Computed values

We ran DFT (PBE) on rhombohedral Ti7CN6 [R-3m] (-2.4% uniaxial strain along [0001]) and found that its cell volume per atom is 9.6 Å³ per atom.

We ran PET-MAD-S 1.6 (machine-learned potential) on orthorhombic Pt10In2CS [Pmmm] (at 3 GPa) (remark: doubtful: it relaxed to a cell whose proportions differ from the given one's by over 8%) and found that its cell volume per atom is 15.1 Å³ per atom.

We ran DFT (PBE) on tetragonal WO3 [P4/nmm] (-3% biaxial strain in the (110) plane) and found that its cell volume per atom is 13.5 Å³ per atom. As measured, unstrained WO3 (P4/nmm) has a volume of 13.83 Å³/atom (diffraction).

We ran DFT (PBEsol) on SrZnPF [P4/nmm] and found that its cell volume per atom is 17.6 Å³ per atom. In experiments on it, the volume is 18.31 Å³/atom (diffraction).